Simulation summary

optB86b-vdW run on CdCsI₆Y (space group P312) (remark: doubtful: it relaxed to a cell whose proportions differ from the given one's by over 8%) finished: volume = 47.4 Å³ per atom
HSE06 run on Ir₃Mo (space group P6₃/mmc), +1.5% (0001) biaxial strain finished: density of states within about 0.2 eV of the Fermi level = 0.429 states/eV per atom, energy relative to the unstrained cell = 15.43 meV/atom, mean in-plane stress, positive in tension = 10.99 GPa
HSE06 run on famatinite Cu₃S₄Sb (space group I4̄2m), +2.4% (100) biaxial strain finished: volume = 20.1 Å³ per atom; vs experiment: unstrained Cu3S4Sb (I-42m): volume = 19.55 Å³/atom (diffraction)
PET-MAD-S 1.6 (machine-learned potential) run on F₃O₃Rb₃W (space group R3), +4.5% [11̄00]/[112̄0] shear strain finished: energy relative to the unstrained cell = 1.236 meV/atom, shear stress = 0.491 GPa